compound	symmetry	system	theory	remark	result	experiment
YNbN₂	No. 62	-	r²SCAN	-	volume per atom 12.6 Å³ per atom	-
α-yttrium dicarbide	-	-	optB88-vdW	-	density of states within about 0.4 eV of the Fermi energy 0.268 states/eV per atom	-
ScZr₁₂Al₃	No. 123	-	PBEsol	-	density of states within about 0.4 eV of the Fermi energy 1.046 states/eV per atom	-
Ta₂NbSe₃	No. 155	-	HSE06	-	theoretical band gap 0.00 eV	-
ScIr₂Ga₄(0001) surface	No. 166	13.8 Å film	r2SCAN+D3(BJ)+SOC	-	γ_surf 1.78 J/m²	-
Ag₂AuSn	No. 123	neutral Sn vacancy, 32-atom cell	r²SCAN	-	avg. 1NN radial relaxation around the defect (+ outward, − inward) -0.065 Å; max. displacement of host atoms 0.067 Å	-
CaZrP2	R3m	(11-20) surface, 3.8 Å film	r²SCAN	-	γ_surf 0.94 J/m²	-
Au₈Ga₃Sn₂	No. 12	-	HSE06	-	density of states within about 0.4 eV of the Fermi energy 0.261 states/eV per atom	-
Cs₃YF₆	No. 2	F-site Cl (site 1 of 3), 1 in 18	LDA	doubtful: it includes the strain energy of another functional's geometry	substitution energy E_sub 1.84 eV	-
PtCu₂Al	No. 119	-	EAM (force field)	-	B_0 128 GPa	-
Cu₄Al	No. 198	-	r²SCAN	-	density of states within about 0.4 eV of the Fermi energy 0.266 states/eV per atom	-
MgY2Ag5	I4/mmm	Gd substituting for Y, 1 in 8	PBEsol	-	a 4.917 Å; c-axis lattice parameter 13.34 Å; average distance from the dopant site to its 14 nearest neighbors 3.245 Å; volume change per atom 0.172 %	-
CuFeSb	-	(11-20) thin film, about 8 Å thick	r²SCAN	-	density of states within about 0.2 eV of the Fermi energy 0.511 states/eV per atom; spin polarisation in the vicinity of the Fermi level -14.01 %; highest spin moment of any atom 3.169 Bohr magnetons	-
In₃Ga₂AsSb₄(010) surface	No. 8	4.4 Å film	r²SCAN	-	⟨d_NN⟩ 2.600 Å; z_max − z_min of the slab's atomic positions 3.335 Å; separation of the closest pair of atoms 2.435 Å	-
lanthanum oxybromide(100) surface	No. 129	12.3 Å film	HSEsol	-	theoretical lowest direct bandgap 5.106 eV	bulk LaOBr (P4/nmm): band gap 5.35 eV (powder, diffuse reflectance)
Cd₄HgS₄Te	No. 44	-	PBEsol	-	ΔE_f -0.48 eV atom⁻¹	-
Ni₄In₂Sn₅Bi	No. 111	-	PBEsol	-	polycrystalline longitudinal sound velocity 3.979 km s⁻¹; speed of sound (shear waves, polycrystal) 2.001 km s⁻¹; θ_D from the mean sound velocity 245.6 K	-
Cu₂HgSnS₃Te	No. 8	S-site P (site 2 of 2), 1 in 12	PBEsol	-	substitution energy E_sub 0.81 eV	-
CaAuSb(10-10) surface	No. 186	4.0 Å film	PBEsol	-	E_vac − E_CBM 3.62 eV	-
BaNb₄O₆	No. 123	Nb-site Pb (5-fold site), 25% Pb	PBEsol	-	density of states within about 0.4 eV of the Fermi energy 0.162 states/eV per atom	-
TiTaW(11-20) surface	No. 156	6.8 Å film	HSE06	doubtful: it includes the strain energy of another functional's geometry	γ_surf 2.77 J/m²	-
IrIn₂(101) surface	No. 140	12.8 Å film	LDA	doubtful: it includes the strain energy of another functional's geometry	γ_surf 1.31 J/m²	-
CaVGe₃(10-10) surface	No. 194	15.9 Å film	HSE06	-	density of states within about 0.2 eV of the Fermi energy 0.214 states/eV per atom	-
Cu₄InGaAl₂S₈	No. 38	-	HSE06	-	mean separation ⟨d⟩ between gallium and its 4 closest neighbors 2.319 Å	-
Hf2PdSi2	C2/m	(100) surface, 13.4 Å film	r2SCAN-L	doubtful: it includes the strain energy of another functional's geometry	γ_surf 1.98 J/m²	-
WMoS₃Se	No. 12	2D form, 2 layers	r2SCAN+D3(BJ)	-	⟨d_NN⟩ 2.422 Å; z_max − z_min of the atomic positions 9.588 Å; average layer spacing d_avg 6.418 Å	-
Bi₃SbAs₄Se₄	No. 8	-	r2SCAN+D3(BJ)	-	mean separation ⟨d⟩ between bismuth and its 5 closest neighbors 2.896 Å; mean separation ⟨d⟩ between antimony and its 5 closest neighbors 2.876 Å	-
Y₄RhAl	No. 216	Rh-site Ag, 1 in 4	PBEsol	-	density of states within about 0.4 eV of the Fermi energy 0.920 states/eV per atom	-
Hf5MoRu4	P4/mmm	(110) surface, 9.1 Å film	HISS	-	theoretical band gap 0.00 eV	-
cubic pyrochlore calcium pyrotantalate	-	Ca-site Na, 1 in 8	r2SCAN+D3(BJ)-ATM	-	cell spin magnetic moment 1 Bohr magnetons; highest spin moment of any atom 0.417 Bohr magnetons	-
copper(II) tantalate(001) surface	No. 2	11.9 Å film	PBEsol	not the ground state	IP 4.88 eV	-
cubic magnesium peroxide	-	Mg-site Pb, 1 in 16	revTPSS	doubtful: it includes the strain energy of another functional's geometry	substitution energy E_sub 5.14 eV	-